Simulation summary

crystal  symmetry  theory  remark  result  experiment
LaAlP₂O₆  #166  DFT (PBEsol)  -  ΔH_f -2.65 eV atom⁻¹  -
tungsten(IV) selenide  #187  GFN1-xTB (tight binding)  doubtful: it relaxed to a cell whose proportions differ from the given one's by over 8%  average volume per atom 19.4 A^3/atom  WSe2 (P63/mmc): volume 20.15 Å³/atom (diffraction)